Computed values

| Crystal | Symmetry | Case | Theory | Result | observed |
|---|---|---|---|---|---|
| monoclinic Si3O4 | No. 3 | - | r2SCAN | formation energy -2.52 eV per atom | - |
| Ni2PtO4 | P4122 | - | r2SCAN+U | stabilization energy of the best altermagnetic state over the best non-altermagnetic state -12.1 meV per magnetic atom | - |
| tetragonal CaAl2Te4 | No. 125 | - | HSE06 | theoretical E_g^dir 2.03 eV | - |
| triclinic Ag3InGeO5 | No. 2 | - | r2SCAN | cell volume per atom 13.6 Å³ per atom | - |
| orthorhombic BeNiScO4 | No. 62 | - | r2SCAN+U | ρ 4.36 g/cm^3 | - |
| orthorhombic CsCuPo3Se | No. 19 | - | r2SCAN+rVV10 | modulus of elasticity in shear 9 GPa; modulus of elasticity 23 GPa | - |
| Sr3Ge2O7 | I4/mmm | - | r2SCAN | total magnetic moment per atom 0.00 μB/atom | - |
| alpha-As2Te3 | No. 12 | - | r2SCAN+rVV10 | K_0 26 GPa | bulk modulus 24 GPa (powder, high-pressure X-ray diffraction) |
| tetragonal Pb3S | No. 129 | - | r2SCAN+rVV10 | cell volume per atom 28.5 Å³ per atom | - |
| tetragonal Li3MgMn4SiAs3 | No. 99 | - | r2SCAN | maximum local magnetic moment 3.67 μ_B; J_s 0.00 T; modulus of the electron spin polarization P(E_F) 0.00 %; energetic preference for ferromagnetism over the lowest-lying alternative ordering -342.5 meV per magnetic atom | - |
| tetragonal Sr3Au2O4 | No. 114 | - | r2SCAN | cell volume per atom 18.9 Å³ per atom | - |
| Cu3Mn2SbO6 | C2/m | start: HSE06 | spin-polarised G₀W₀@HSE06 (with r2SCAN+U's spin-orbit coupling added) | G0W0(HSE06) quasiparticle gap including SOC 2.73 eV; CBM spin splitting (G0W0+SOC, HSE06 starting point) 0.00 eV; offset of the lowest unoccupied d level above the conduction band edge from HSE06-based G₀W₀ including spin-orbit coupling 2.87 eV | - |
| tetragonal LiBa2Sr2AlMo2O12 | No. 141 | - | HSEsol | cell volume per atom 12.0 Å³ per atom | - |
| triclinic W3Ni | No. 2 | - | r2SCAN | cell volume per atom 14.5 Å³ per atom | - |
| Li3NbO3 | P21/c | - | r2SCAN | formation energy -2.27 eV per atom | - |
| rhombohedral ScMgGeP3 | No. 160 | - | r2SCAN+rVV10 | ρ 3.10 g/cm^3; E_coh 4.16 eV per atom; DOS(E_F) 0.125 per eV per atom | - |